Calculated properties

WIrO5 (Amm2, No. 38) by PET-OMat-S (machine-learned potential) -> shear modulus (Hill average) 85.67 GPa, Young's modulus (Hill average) 223.7 GPa
β-InSe by PBE+D3(BJ) -> shear modulus (Hill average) 13.82 GPa, Young's modulus (Hill average) 35.31 GPa, energy relative to the R3m structure 1.89 meV/atom, Poisson's ratio (Hill average) 0.278
PdPtGe2 (Pmc21, No. 26) by SevenNet-l3i5 (machine-learned potential) -> shear modulus (Hill average) 24.78 GPa, Young's modulus (Hill average) 69.60 GPa
CdCu2SiSe4 (I-4, No. 82) by PET-OMAD-S (machine-learned potential) -> shear modulus (Hill average) 24.13 GPa, Young's modulus (Hill average) 64.64 GPa, elastic constant C11 87.38 GPa, elastic constant C12 55.13 GPa, elastic constant C13 57.94 GPa, elastic constant C33 86.64 GPa
Ni9Fe2Mn (P-3m1, No. 164) by PET-OMat-S (machine-learned potential) -> shear modulus (Hill average) 93.77 GPa, Young's modulus (Hill average) 239.4 GPa, elastic constant C11 331.6 GPa, elastic constant C12 115.5 GPa, elastic constant C13 88.56 GPa, elastic constant C33 358.2 GPa
ordered Sn0.0625Ge0.0625Si0.875 (P-42m, No. 111) by PET-OMAD-S (machine-learned potential) -> shear modulus (Hill average) 45.37 GPa, Young's modulus (Hill average) 114.9 GPa, elastic constant C11 125.8 GPa, elastic constant C12 60.75 GPa, elastic constant C13 59.84 GPa, elastic constant C33 126.1 GPa
AlYSc2O6 (P-6m2, No. 187) by SevenNet-l3i5 (machine-learned potential) -> shear modulus (Hill average) 49.22 GPa, Young's modulus (Hill average) 134.0 GPa, elastic constant C11 237.3 GPa, elastic constant C12 179.4 GPa, elastic constant C13 101.0 GPa, elastic constant C33 225.5 GPa
HfTaSi (P3212, No. 153) by PET-OMat-S (machine-learned potential) -> shear modulus (Hill average) 73.15 GPa, Young's modulus (Hill average) 189.4 GPa, elastic constant C11 247.0 GPa, elastic constant C12 97.51 GPa, elastic constant C13 100.2 GPa, elastic constant C33 300.2 GPa
PbCdNa2O4 (I-4m2, No. 119), 3 GPa by GGA-PBEsol -> shear modulus (Hill average) 53.68 GPa, Young's modulus (Hill average) 136.6 GPa, elastic constant C11 205.7 GPa, elastic constant C12 57.83 GPa, elastic constant C13 66.01 GPa
Na3As-type K3As (P63/mmc, No. 194) by GGA-PBE -> shear modulus (Hill average) 5.88 GPa, Young's modulus (Hill average) 15.33 GPa, elastic constant C11 21.92 GPa, elastic constant C12 12.50 GPa, elastic constant C13 4.48 GPa, elastic constant C33 29.55 GPa
In6P5As (P3m1, No. 156) by PET-MAD-S 1.6 (machine-learned potential) -> shear modulus (Hill average) 28.71 GPa, Young's modulus (Hill average) 74.81 GPa, elastic constant C11 108.0 GPa, elastic constant C12 44.19 GPa, elastic constant C13 36.98 GPa, elastic constant C33 117.1 GPa
SnNbZrBa3O9 (Amm2, No. 38) by MACE-MPA-0 (machine-learned potential) -> shear modulus (Hill average) 79.62 GPa, Young's modulus (Hill average) 195.5 GPa
Sn4Si (R-3m) by GFN1-xTB (tight binding) -> shear modulus (Hill average) 7.00 GPa, Young's modulus (Hill average) 20.20 GPa, elastic constant C11 69.73 GPa, elastic constant C12 64.10 GPa, elastic constant C13 43.01 GPa, elastic constant C33 85.32 GPa
InGa6As3Sb4 (R3m, No. 160) by PET-OMat-S (machine-learned potential) -> shear modulus (Hill average) 26.80 GPa, Young's modulus (Hill average) 67.44 GPa, elastic constant C11 83.48 GPa, elastic constant C12 28.53 GPa, elastic constant C13 24.10 GPa, elastic constant C33 98.56 GPa
Nb2TaC3 (Cm, No. 8) by PET-MAD-S 1.6 (machine-learned potential) -> shear modulus (Hill average) 82.31 GPa, Young's modulus (Hill average) 220.6 GPa, Poisson's ratio (Hill average) 0.340, longitudinal speed of sound in a polycrystal 5.957 km/s, transverse speed of sound in a polycrystal 2.932 km/s, elastic Debye temperature 432.5 K
HfIn2SiO7 (Cm, No. 8) by SevenNet-l3i5 (machine-learned potential) -> shear modulus (Hill average) 39.85 GPa, Young's modulus (Hill average) 106.8 GPa, Poisson's ratio (Hill average) 0.341, longitudinal speed of sound in a polycrystal 5.279 km/s, transverse speed of sound in a polycrystal 2.596 km/s, elastic Debye temperature 360.1 K
WSnO5 (Pmc21, No. 26) by PET-OMAD-S (machine-learned potential) -> shear modulus (Hill average) 29.45 GPa, Young's modulus (Hill average) 66.85 GPa, Poisson's ratio (Hill average) 0.135, longitudinal speed of sound in a polycrystal 3.489 km/s, transverse speed of sound in a polycrystal 2.266 km/s, elastic Debye temperature 294.7 K
TaLi2SbO6 (R3, No. 146) by MACE-MPA-0 (machine-learned potential) -> shear modulus (Hill average) 92.90 GPa, Young's modulus (Hill average) 222.7 GPa, elastic constant C11 227.5 GPa, elastic constant C12 39.41 GPa, elastic constant C13 83.10 GPa, elastic constant C33 253.6 GPa
SbBiSe2Te (R3m, No. 160) by DFT-LDA -> shear modulus (Hill average) 28.75 GPa, Young's modulus (Hill average) 72.14 GPa, elastic constant C11 96.93 GPa, elastic constant C12 26.35 GPa, elastic constant C13 34.73 GPa, elastic constant C33 62.07 GPa
anatase HfO2 by SevenNet-0 (machine-learned potential) -> shear modulus (Hill average) 48.04 GPa, Young's modulus (Hill average) 132.0 GPa, elastic constant C11 325.1 GPa, elastic constant C12 93.21 GPa, elastic constant C13 133.3 GPa, elastic constant C33 215.3 GPa; vs measured: HfO2 (P21/c): shear modulus 109.2 GPa (powder, sonic resonance at room temperature); HfO2 (monoclinic, P21/c): Young's modulus 240 GPa (298 K)
HfIn3N4 (Pm-3m) by MACE-MPA-0 (machine-learned potential) -> shear modulus (Hill average) 69.82 GPa, Young's modulus (Hill average) 182.9 GPa, elastic constant C11 235.9 GPa, elastic constant C12 122.5 GPa, elastic constant C44 80.22 GPa
Cd3ZnS4 (P-43m), on the lattice of Cd3ZnSe4 by DFT-LDA -> shear modulus (Hill average) 23.26 GPa, Young's modulus (Hill average) 57.71 GPa, elastic constant C11 57.84 GPa, elastic constant C12 26.69 GPa, elastic constant C44 30.43 GPa
Y2InN3 (P-3m1) by PW91 -> shear modulus (Hill average) 85.53 GPa, Young's modulus (Hill average) 216.4 GPa, elastic constant C11 300.3 GPa, elastic constant C12 92.92 GPa, elastic constant C13 77.06 GPa
Pd3Pt3Si2 (Pmmm, No. 47) by PET-OMat-S (machine-learned potential) -> shear modulus (Hill average) 69.88 GPa, Young's modulus (Hill average) 187.6 GPa
β-HgS by GGA-PBEsol -> shear modulus (Hill average) 15.29 GPa, Young's modulus (Hill average) 42.29 GPa, elastic constant C11 70.46 GPa, elastic constant C12 54.82 GPa, elastic constant C44 23.90 GPa, Poisson's ratio (Hill average) 0.383; vs measured: C11 81.3 GPa (β, 300 K), C12 62.2 GPa (cubic), C44 26.4 GPa (cubic)
Ni3IrGeSi3 (Pm, No. 6) by PET-OMat-S (machine-learned potential) -> shear modulus (Hill average) 69.36 GPa, Young's modulus (Hill average) 182.6 GPa, Poisson's ratio (Hill average) 0.316, longitudinal speed of sound in a polycrystal 5.591 km/s, transverse speed of sound in a polycrystal 2.899 km/s, elastic Debye temperature 408.7 K
InCu2ScO4 (P-3m1, No. 164) by GGA-PBE -> shear modulus (Hill average) 41.41 GPa, Young's modulus (Hill average) 112.1 GPa, elastic constant C11 182.4 GPa, elastic constant C12 67.45 GPa, elastic constant C13 94.76 GPa
Tl3AlGa2S3Se3 (Cm) by PET-MAD-S 1.6+D3(BJ) (machine-learned potential) -> shear modulus (Hill average) 17.94 GPa, Young's modulus (Hill average) 45.26 GPa, Poisson's ratio (Hill average) 0.262
rutile TiO2 (P42/mnm) by CHGNet 0.3.0 (machine-learned potential) -> shear modulus (Hill average) 91.07 GPa, Young's modulus (Hill average) 236.7 GPa, elastic constant C11 246.9 GPa, elastic constant C12 160.6 GPa, elastic constant C13 149.6 GPa, elastic constant C33 388.4 GPa; vs measured: shear modulus 115 GPa (rutile, isotropic average), Young's modulus 290 GPa (rutile), C11 273 GPa (rutile, single crystal, 293 K), C12 178 GPa (rutile, single crystal, 298 K, adiabatic), C13 146 GPa, C33 484 GPa (rutile, single crystal, 298 K, adiabatic)
CuAgTi2 (P4mm, No. 99) by PET-OMat-S (machine-learned potential) -> shear modulus (Hill average) 49.30 GPa, Young's modulus (Hill average) 129.7 GPa, elastic constant C11 151.8 GPa, elastic constant C12 105.0 GPa, elastic constant C13 98.97 GPa, elastic constant C33 143.8 GPa
InBNAs (P3m1) by GGA-PBE -> shear modulus (Hill average) 62.34 GPa, Young's modulus (Hill average) 157.1 GPa, elastic constant C11 205.8 GPa, elastic constant C12 61.85 GPa, elastic constant C13 40.58 GPa, elastic constant C33 289.6 GPa
Si3As4 (P-43m, No. 215), in the Ge3As4 lattice by PET-OMat-S (machine-learned potential) -> shear modulus (Hill average) 39.84 GPa, Young's modulus (Hill average) 88.57 GPa, elastic constant C11 78.55 GPa, elastic constant C12 17.74 GPa, elastic constant C44 47.74 GPa, Poisson's ratio (Hill average) 0.112